First-principles data

As measured, Co2MnGe (Fm-3m) has a formation enthalpy of -0.328 eV per atom (give or take 0.031, at 298 K, by direct synthesis calorimetry).
Task: estimate the rVV10 result for Co2MnGe (space group Fm-3m).
Answer: ΔEf -0.19 eV/atom

Q: What does revTPSS give for cubic Laves phase HfMo2?
A: The net spin moment is 0.00 μ_B/atom.

In experiments on EuPd2Si2 (I4/mmm), the highest zone-centre phonon is 339 cm⁻¹ (tetragonal ThCr2Si2-type, single crystal, 300 K, Raman scattering).
Task: estimate the GGA-PBEsol result for EuPd2Si2 (space group I4/mmm) (remark: without LO-TO splitting).
Answer: highest-frequency Γ mode without LO–TO splitting 374 cm^-1

Q: What does LAK give for orthorhombic Cs2SO4 (remark: without LO-TO splitting)?
A: The highest-frequency Γ mode without LO–TO splitting is 1132 cm^-1.

Task: estimate the r2SCAN0 result for Ba2B10O17 (space group P-1) (on the r2SCAN structure).
Answer: calculated minimum direct band gap 8.80 eV

Q: What does rev-vdW-DF2 give for Pt?
A: The Pt spin moment is 0.00 Bohr magnetons.

When BaF2 (Fm-3m) is measured, the bulk modulus is 57 GPa (cubic, polycrystal, 293 K).
Task: estimate the MS2 result for cubic BaF2.
Answer: K0 59 GPa

When Ba2YGaTe5 (Cmc21) is measured, the band gap is 1.08 eV (powder, diffuse reflectance).
Task: estimate the r2SCAN0 result for Ba2YGaTe5 (space group Cmc21).
Answer: calculated minimum direct band gap 1.98 eV

Q: What does HSE give for In(OH)3 (space group R-3)?
A: The cell volume per atom is 9.1 Å³ per atom.

In experiments on Nb5Ga3 (I4/mcm), the volume is 16.78 Å³/atom (diffraction).
Q: What does vdW-DF-cx give for Nb5Ga3 (space group I4/mcm)?
A: The cell volume per atom is 16.6 Å³ per atom.

Task: estimate the BEEF-vdW result for LaRu4P12 (space group Im-3).
Answer: shear modulus (isotropic average) 98.9 GPa, Young's modulus (isotropic average) 245 GPa, isotropic Poisson's ratio 0.238, c11 282 GPa, c12 92.5 GPa and c13 92.5 GPa

As measured, Cs3Cu2I5 (Pnma) has a band gap of 3.8 eV (single crystal).
Q: What does r2SCAN0 give for Cs3Cu2I5 (space group Pnma) (on the r2SCAN+rVV10 structure)?
A: The calculated minimum direct band gap is 4.87 eV.

Task: estimate the B3LYP result for hexagonal CrH (space group P63/mmc).
Answer: Cr spin moment 3.05 Bohr magnetons

Q: What does vdW-DF3-opt2 give for Nb3Br8 (space group R-3m)?
A: The net spin moment is 0.00 μ_B/atom.

As measured, AgCl (Fm-3m) has a static permittivity of 12.3 (cerargyrite).
Task: estimate the DFT-LDA result for rock-salt AgCl (space group Fm-3m).
Answer: ε(0) 11.6

When MgWO4 (P2/c) is measured, the static permittivity is 18 (298 K, eps11 component, 5-500 kHz).
Q: What does HSE06+D3 give for wolframite-type MgWO4 (space group P2/c)?
A: The ε(0) is 12.8.

Experiment gives SrGa2S4 (Fddd) a static permittivity of 14 (orthorhombic).
Task: estimate the PBE+D3 result for SrGa2S4 (space group Fddd).
Answer: ε(0) 9.3

In experiments on HfB2 (P6/mmm), the volume is 9.90 Å³/atom (diffraction).
Task: estimate the vdW-DF2 result for hexagonal HfB2.
Answer: cell volume per atom 10.3 Å³ per atom

Q: What does optB88-vdW give for rock-salt CaTe (space group Fm-3m)?
A: The shear modulus (isotropic average) is 25.9 GPa, the Young's modulus (isotropic average) is 63.8 GPa, the isotropic Poisson's ratio is 0.233, the c11 is 91.9 GPa, the c12 is 13.8 GPa and the c13 is 13.8 GPa.

As measured, Mg2Sn (Fm-3m) has a = 6.77 Å (fluorite type).
Q: What does optB88-vdW give for antifluorite Mg2Sn (space group Fm-3m)?
A: The a is 6.783 Å.

Task: estimate the DFT-LDA result for Fe2Ge3 (space group P-4c2).
Answer: longitudinal sound speed cl 6.04 km s⁻¹, transverse sound velocity vt 3.37 km s⁻¹ and Debye temperature θD 475 K

Task: estimate the revTPSS result for W5B21 (space group P63/m).
Answer: shear modulus (isotropic average) 254 GPa, Young's modulus (isotropic average) 593 GPa and isotropic Poisson's ratio 0.167

Task: estimate the r2SCAN+rVV10 result for RbTi2(PO4)3 (space group R-3c).
Answer: c33 244 GPa, c44 86.9 GPa and c66 51.9 GPa

Task: estimate the vdW-DF3-opt2 result for EuGa2Se4 (space group Fddd).
Answer: Eu spin moment 6.80 Bohr magnetons